Task: estimate the GGA-PBEsol result for CdMgS4Zn2 (space group Cm).
Answer: mean clamped-ion dielectric constant 5.612 and n∞ (orientational average) 2.369

In experiments on CuO (C2/c), the volume is 10.11 Å³/atom (diffraction).
Task: estimate the rVV10 result for CuO (space group P3_221).
Answer: average volume per atom 10 A^3/atom

Task: estimate the GGA-PBEsol result for CdMg2SSe2 (space group Imm2).
Answer: average volume per atom 26 A^3/atom

Task: estimate the PET-OMAD-S (machine-learned potential) result for AgInMgPt (space group F-43m).
Answer: lowest optical phonon frequency at Γ (imaginary shown as negative) 80.58 1/cm

Q: What does WC give for MnCoPtNi (space group Pmmm) (+1.5% biaxial strain in the (001) plane, other dimensions held)?
A: The DOS near EF (about ±0.2 eV) is 1.200 states/eV per atom, the average vF is 2.738 10⁵ m/s, the spin polarisation near the Fermi level is -26.57 % and the maximum atom-resolved spin moment is 3.360 Bohr magnetons.

Q: What does PET-OMAD-S (machine-learned potential) give for NiPt3Si8 (space group Pm-3m)?
A: The bulk modulus is 151 GPa.

Task: estimate the optB86b-vdW result for MgNY3 (space group Pm-3m) ((001) in-plane biaxial strain of -1.5%) (remark: doubtful: the average over energy may be far from the value at the Fermi level itself, and can even change the other way).
Answer: DOS near EF (about ±0.2 eV) 1.008 states/eV per atom

Task: estimate the r²SCAN+D4 result for BeTe (space group P4_2/mnm) (-1% axial strain in the [110] direction).
Answer: strain-induced change in total energy 0.418 meV atom⁻¹ and uniaxial stress (+ tensile, − compressive) -0.564 GPa

Q: What does HSE06 give for F6InNaSn (space group P312) ((0001) in-plane biaxial strain of -0.5%)?
A: The average volume per atom is 19 A^3/atom.

Q: What does LDA give for Ti2FeIr2NiAl2 (space group P-4m2) (remark: doubtful: it includes the strain energy of another functional's geometry)?
A: The formation enthalpy is -0.8 eV atom⁻¹.

Task: estimate the HISS result for NiAs-type ScTe (space group P6_3/mmc) (+2% [1-100] uniaxial strain, lateral dimensions fixed).
Answer: DOS near EF (about ±0.2 eV) 0.448 states/eV per atom, strain-induced change in total energy 3.016 meV atom⁻¹ and uniaxial stress (+ tensile, − compressive) 1.889 GPa

Task: estimate the PET-OMat-S (machine-learned potential) result for Ca2Ni2Ru (space group Immm).
Answer: lowest optical phonon frequency at Γ (imaginary shown as negative) 127.0 1/cm